First-principles data

orthorhombic C5H9N2O8Y (space group C222_1, no. 20)
functional: r2SCAN and r2SCAN+rVV10
ε_inf: 2.48
vibrational part of the static dielectric constant: 3.51
optical refractive index: 1.57
double refraction: 0.074
reflectivity below the band gap: 0.050
electronic contribution to the polarizability: 20.1 Å³ per formula unit

tetragonal Pb2ZrTiO6 (space group P4mm, no. 99)
functional: r²SCAN
ε_inf: 5.78
vibrational part of the static dielectric constant: 109
optical refractive index: 2.40
double refraction: 0.067
reflectivity below the band gap: 0.170
electronic contribution to the polarizability: 20.2 Å³ per formula unit
experiment: PbZr0.5Ti0.5O3 (alloy, P4mm): refractive index = 2.54 (film, ellipsometry at 633 nm); PbZr0.5Ti0.5O3 (perovskite, P4mm): electronic permittivity = 5.64 (film, spectroscopic ellipsometry)

Ag6TaVS8 (space group P-4m2)
functional: HSE
ε_inf: 4.55
optical refractive index: 2.13
double refraction: 0.001
reflectivity below the band gap: 0.131
electronic contribution to the polarizability: 55.0 Å³ per formula unit

hexagonal ZrS2 (space group P6_3mc, no. 186)
functional: r2SCAN and r2SCAN+rVV10
ε_inf: 7.86
vibrational part of the static dielectric constant: 22.1
optical refractive index: 2.80
double refraction: 0.892
reflectivity below the band gap: 0.225
electronic contribution to the polarizability: 11.5 Å³ per formula unit
experiment: ZrS2 (CdI2 type, P-3m1): electronic permittivity = 9.23 (in the basal plane, 298 K, infrared reflectance); ZrS2 (P-3m1): refractive index = 3.14 (in the basal plane)